Calculations on GeSi5C5Sn [Pm] (under biaxial strain of +2% in the (001) plane) with PBEsol yield a lattice constant a of 5.862 Å, a lattice constant b of 3.204 Å, a lattice constant c of 8.176 Å, a density of 4.238 g/cm³, a mean distance to the nearest neighbour of 1.967 Å and a shortest distance from Ge to its first shell of neighbours of 2.222 Å.
Calculations on FeSi-type MnSi with PBE yield a density of states within about 0.2 eV of the Fermi level of 0.607 states/eV per atom, a spin polarisation near the Fermi level of -54.40 % and a largest spin moment on one atom of 1.046 μB. Experimentally, MnSi (P213) has an ordered moment of 0.4 μB (cubic B20, for Mn, 0 K).
Calculations on auricupride (Cu3Au) with MACE-MPA-0 (machine-learned potential) yield a lowest optical phonon at the zone centre (negative if imaginary) of 109.8 cm⁻¹.
With PBE, we obtain for rutile WO2 ((001) in-plane biaxial strain of +1.6%, no out-of-plane cell relaxation) a density of states within about 0.2 eV of the Fermi level of 0.308 states/eV per atom, an energy relative to the unstrained cell of 13.19 meV/atom and a mean in-plane stress, positive in tension of 11.18 GPa.
Calculations on ordered WS0.5Se1.5 [P3m1] with GFN1-xTB (tight binding) yield a volume of 18.3 Å³/atom.
With MACE-MPA-0 (machine-learned potential), we obtain for beryllium mercury fluoride (BeHgF3) [Pm-3m] a volume of 11.7 Å³/atom.
Calculations on yttrium aluminum nitride (YAlN2) [R-3m] (with the lattice vectors of YScN2) with PBE yield a calculated smallest direct gap of 1.952 eV.
With PBEsol, we obtain for WPdSi [Cm] (on the lattice of WGeSi) a density of states within about 0.4 eV of the Fermi level of 0.602 states/eV per atom.
With r2SCAN, we obtain for Hf3CN2 [P21/m] (+1% biaxial strain in the (001) plane) a lattice constant a of 5.639 Å, a lattice constant b of 3.253 Å, a lattice constant c of 7.833 Å, a density of 13.30 g/cm³, a mean distance to the nearest neighbour of 2.262 Å and a shortest distance from C to its first shell of neighbours of 2.245 Å.
Calculations on palladium nickel silicide (PdNi3Si8) [Cmmm] with SevenNet-0 (machine-learned potential) yield a formation energy of -0.34 eV/atom.
With PBEsol, we obtain for Mg4As2S [P-6m2] a calculated band gap of 0.55 eV.
Calculations on AlPt2 [I4/mmm] with PBEsol (remark: without LO-TO splitting) yield a highest zone-center phonon of 351 cm-1.
With PET-OMat-S (machine-learned potential), we obtain for HFeSe2 [Pnnm] (under biaxial strain of +1.6% in the (001) plane) an energy relative to the unstrained cell of 4.729 meV/atom and a mean in-plane stress, positive in tension of 3.170 GPa.
With LDA, we obtain for yttrium gallium aluminum nitride (YGa2AlN4) [Pm] (under biaxial strain of -0.8% in the (001) plane) a longest distance from Y to its first shell of neighbours of 2.271 Å and a strain normal to the (001) plane of 0.717 %.
Calculations on Sn4C3Ge [Amm2] with rev-vdW-DF2 yield a volume of 19.9 Å³/atom.
Calculations on SnHfS2Te2 [P3m1] (under biaxial strain of +0.5% in the (0001) plane) with PBE+D3(BJ) yield a strain normal to the (0001) plane of -0.355 %.